zinc-blende SiGe (F-43m), Mn dopant on a Si site (MnSi), 1 in 16 by HSEsol -> computed gap between the highest occupied and lowest unoccupied levels 0.000 eV, total spin magnetic moment of the cell 3 μ_B, largest local magnetic moment (spin contribution) 3.994 μ_B
GeSiO4 (Cmmm), Bi dopant on a Ge site (BiGe), 1 in 4 by HSEsol -> computed gap between the highest occupied and lowest unoccupied levels 0.000 eV
Sn3Se2Te (Immm), neutral Sn vacancy (VSn) (site 2 of 2), 30-atom cell by GGA-PBE -> computed gap between the highest occupied and lowest unoccupied levels 0.000 eV
As3P (R-3m), Bi dopant on a P site (BiP), 1 in 8 by GGA-PBEsol -> computed gap between the highest occupied and lowest unoccupied levels 0.000 eV
TiSnS4 (P3m1), In dopant on a Sn site (InSn), 1 in 4 by DFT-LDA (remark: doubtful: the moment doesn't fit the electron count, so bands are partly filled on this k-mesh) -> computed gap between the highest occupied and lowest unoccupied levels 0.000 eV
CdHgSSe (R3m), Au dopant on a Cd site (AuCd), 1 in 7 by HSE06+D3(BJ) -> computed gap between the highest occupied and lowest unoccupied levels 0.000 eV, total spin magnetic moment of the cell 3 μ_B, largest local magnetic moment (spin contribution) 0.293 μ_B
In3P2Sb (I-4m2), neutral In vacancy (VIn) (next to 2 P and 2 Sb), 30-atom cell by GGA-PBEsol -> computed gap between the highest occupied and lowest unoccupied levels 0.000 eV
TaNbAsP (Cm), Si dopant on a P site (SiP) (next to 2 Nb and 4 Ta), 25% Si by GGA-PBEsol -> computed gap between the highest occupied and lowest unoccupied levels 0.000 eV
low kalsilite (KAlSiO4), Sb dopant on a Si site (SbSi), 1 in 6 by PBE0 -> computed gap between the highest occupied and lowest unoccupied levels 2.678 eV, total spin magnetic moment of the cell 1 μ_B, largest local magnetic moment (spin contribution) 0.187 μ_B
Sn2Ge5Si5 (P3m1), neutral Ge vacancy (VGe) (site 5 of 5), 36-atom cell by AM05 (remark: doubtful: the moment doesn't fit the electron count, so bands are partly filled on this k-mesh) -> computed gap between the highest occupied and lowest unoccupied levels 0.000 eV
CdZn3O4 (P3m1), Ga dopant on a Zn site (GaZn) (site 3 of 3), under +0.75% of biaxial strain in the (0001) plane, 8.33% Ga by GGA-PBEsol -> computed gap between the highest occupied and lowest unoccupied levels 0.000 eV
Zn2VAsO7 (Cm), Br substituting for O (site 3 of 5), 1 in 21 by HSE -> computed gap between the highest occupied and lowest unoccupied levels 2.783 eV, total spin magnetic moment of the cell 1 μ_B, largest local magnetic moment (spin contribution) 0.976 μ_B
BiSb3Te6 (Cm), neutral Te vacancy (VTe) (site 4 of 6), 30-atom cell by DFT-LDA -> computed gap between the highest occupied and lowest unoccupied levels 0.091 eV
antiperovskite Sr3SnO by GGA-PBEsol -> computed gap between the highest occupied and lowest unoccupied levels 0.000 eV
Sn3SeTe2 (P-3m1) by GGA-PBE (remark: doubtful: the k-points may have missed a band edge, or a crossing of bands) -> computed gap between the highest occupied and lowest unoccupied levels 0.092 eV
CoTiO3 (R-3) by HSE -> computed gap between the highest occupied and lowest unoccupied levels 3.286 eV, largest local magnetic moment (spin contribution) 2.600 μ_B; vs expt.: ordered moment = 3.08 μB (ilmenite, for Co, 1.5 K, neutron powder diffraction)